First-principles data

Formula; Symmetry; System; observed; Theory; Calculated energy band gap [eV]
indium monophosphide; -; -1.5% axial strain in the [001] direction; unstrained InP (cubic (-43m), F-43m): band gap = 1.35 eV; rev-vdW-DF2; 0.3
CdHgS2; P-4m2; -; -; PBE0; 1.7
tetragonal YGaN2; P-4m2; +0.75% isotropic strain within the (110) plane; -; HSE06@PBE; 1.6
dolomite CaMgC2O6; R-3; -; -; GGA-PBEsol; 5.0
B3 aluminum monophosphide; -; -0.8% isotropic strain within the (110) plane; unstrained AlP (zincblende, F-43m): band gap = 2.45 eV (298 K, indirect); GGA-PBEsol; 1.3
HfNiSi; F-43m; -; -; HSE; 0.9
tetragonal elemental rubidium; I4/mmm; -; Rb (Im-3m): band gap = 0 eV (a metal, no gap); r²SCAN; 0.0
tetragonal GaAl2P3; I-4m2; -; -; HSE06@PBE; 2.3
tetragonal InGa2PSb2; I-4m2; -; -; r²SCAN+D4; 0.2
cubic ordered SrSe0.25S0.75; Pm-3m; -; -; GGA-PBE; 2.3
LiIrIn2; Fm-3m; -; -; LAK; 0.0
tetragonal Ga2AlAs3; I-4m2; -; -; HSE06@PBE; 1.6
cubic Li2AuSn; F-43m; lattice fixed to that of Li2CuSn; -; WC; 0.0
magnesite (MgCO3); R-3c; at 3 GPa; -; GGA-PBEsol; 5.0
zinc-blende GaP; F-43m; -; band gap = 2.25 eV (p-type); HSE; 2.3
tetragonal HfNbGe2; P4/mmm; -; -; GGA-PBE; 0.0